Simulation summary

- NiSi in Fm-3m: HSE (remark: doubtful: it includes the strain energy of another functional's geometry) E_f 0.1 eV atom⁻¹ [observed: NiSi (Pnma): formation enthalpy = -20.5 kcal/mol (298 K, listed as formation energy)]
- orthorhombic-I ZrO2 in Pbca: GGA-PBEsol (remark: without LO-TO splitting) highest Γ-point phonon frequency 773 cm⁻¹ [observed: ZrO2 (monoclinic, P21/c): highest zone-centre phonon = 753 cm⁻¹ (powder, Raman spectroscopy)]
- AgNO3 in R-3c: r²SCAN unit-cell parameter a 5.157 Å, length of lattice vector c 17.04 Å, crystal density 4.312 g/cm^3, mean nearest-neighbour (NN) spacing 1.494 Å, shortest O–neighbor distance in the first coordination shell 1.257 Å, largest O–ligand distance in the first coordination shell 1.257 Å [observed: a = 5.203, c = 17.045 Å (calcite type (NaNO3 structure), hexagonal cell, 437 K); AgNO3 (Pbca): density = 4.352 g/cm³ (292 K)]
- alpha-cristobalite GeO2 in P41212, +2.25% uniaxial strain along [100], other dimensions held: r2SCAN-L calculated E_g^dir 3.546 eV [observed: unstrained GeO2 (rutile, P42/mnm): band gap = 4.68 eV]
- CsRbSc2Te4 in P-6m2: GGA-PBEsol bulk modulus 32 GPa
- MoTa4Ti in C2/m, -0.75% axial strain in the [100] direction: PET-OMat-S (machine-learned potential) volume per atom 18 A^3/atom
- AlLiPdZr in F-43m: PET-MAD-S 1.6+D3(BJ) (machine-learned potential) longitudinal sound velocity v_l (polycrystalline) 5.689 km s⁻¹, S-wave velocity of the polycrystalline material 3.165 km s⁻¹, θ_D from elastic constants 419.6 K
- KTlSe3 in Cmc21: HSE volume per atom 31 A^3/atom
- Bi2Ca2O7 in C2/m: GGA-PBEsol m_e* 0.39 m0
- Ag2Ga2S3Te in C2, -1.5% biaxial strain in the (010) plane: revPBE0 calculated E_g 2.6 eV
- STe2Ti in P2_1/m: r2SCAN+D3(BJ) E_f -0.8 eV atom⁻¹
- ZnSc4P4S in R3m: GW (G0W0 from r2SCAN) calculated E_g^dir 2.304 eV
- HfPt2S4Se2 in P-3m1: rev-vdW-DF2 frequency of the lowest Γ-point optical mode (negative values denote imaginary frequencies) 17.46 cm⁻¹
- InMg2SrZn in I4mm: GGA-PBEsol E_f -0.2 eV atom⁻¹
- FH2K3 in I4/mmm: r²SCAN m_e* 1.23 m0
- Hg4S5Zn in I-4m2, uniaxially strained by +1% along [100], zero transverse strain: PET-OMAD-S (machine-learned potential) (remark: without LO-TO splitting) highest Γ-point phonon frequency 277 cm⁻¹
- InIr2Y2 in Immm, under biaxial strain of +3% in the (100) plane, other dimensions fixed: PET-OMAD-S (machine-learned potential) energy relative to the unstrained structure 26.52 meV/atom, ⟨σ_∥⟩ (tension positive) 6.342 GPa
- CuAu-ordered CuInS2 in P-4m2, +3% biaxial strain in the (100) plane: GGA-PBEsol frequency of the lowest Γ-point optical mode (negative values denote imaginary frequencies) 67.78 cm⁻¹
- Ag2BeGeS4 in I-42m: WC calculated E_g 0.7 eV
- As7BGa5In in R3m: GFN1-xTB (tight binding) volume per atom 23 A^3/atom
- LiO2Sc in I4_1/amd: BLYP calculated E_g^dir 3.987 eV
- CdY4Se7 in Cm: GGA-PBEsol calculated E_g^dir 1.134 eV
- Al2AsSb in Pmn2_1, P = 1.5 GPa: GGA-PBEsol volume per atom 25 A^3/atom
- CdMgSTe in P3m1, +0.5% axial strain in the [0001] direction: PBEsol+D3(BJ) energy relative to the unstrained structure 0.115 meV/atom, uniaxial stress (tension positive) 0.246 GPa